First-principles data

CsScS2 [R-3m] | WC | computed lowest direct band-gap energy E_dir: 2.293 eV
HfZrGe2O8 [Cm], cell parameters taken from HfTiGe2O8 | HSE03 | computed lowest direct band-gap energy E_dir: 5.759 eV
TeO2 (tellurium dioxide) [P4_2/mbc] | HISS | computed lowest direct band-gap energy E_dir: 5.446 eV [measured: TeO2 (alpha-TeO2 (paratellurite), P41212): smallest direct gap 3.79 eV (powder, diffuse reflectance spectroscopy)]
YScIn2N4 [Cm] | HSE | computed lowest direct band-gap energy E_dir: 2.318 eV
YSc2AlN4 [R-3m], under 3 GPa pressure | HSE | computed lowest direct band-gap energy E_dir: 2.325 eV
chalcopyrite CdGeAs2 [I-42d] | revM11 | computed lowest direct band-gap energy E_dir: 4.007 eV [measured: band gap 0.53 eV (0 K)]
Li3NbS4 [P-43m] | vdW-DF | computed lowest direct band-gap energy E_dir: 2.915 eV
In4AlSb5 [I-4m2], +2.25% shear, axes [110] and [001] | HSE | computed lowest direct band-gap energy E_dir: 0.537 eV
SiGeO4 [P2_12_12] | DD-RSH-CAM | computed lowest direct band-gap energy E_dir: 7.351 eV
LiScSTe [P3m1], cell parameters taken from LiLuSTe | HSE | computed lowest direct band-gap energy E_dir: 2.399 eV
MgZn3Se4 [P-43m] | DFT-LDA | computed lowest direct band-gap energy E_dir: 1.306 eV
MgAu2F8 [C2/m], -1.5% (001) biaxial strain | PBE0 | computed lowest direct band-gap energy E_dir: 4.563 eV
Ag2HgZrS2TeSe [P1] | r²SCAN | computed lowest direct band-gap energy E_dir: 0.779 eV
Cs3RbNa2As2 [P3m1] | B3PW91 | computed lowest direct band-gap energy E_dir: 1.222 eV
Al2CS [P-4m2], +4.5% shear, axes [001] and [110] | GGA-PBEsol | computed lowest direct band-gap energy E_dir: 1.270 eV
SrCa2SSe2 [Immm], -3.6% (001) biaxial strain, out-of-plane dimension fixed | DD-RSH-CAM+SOC | computed lowest direct band-gap energy E_dir: 3.956 eV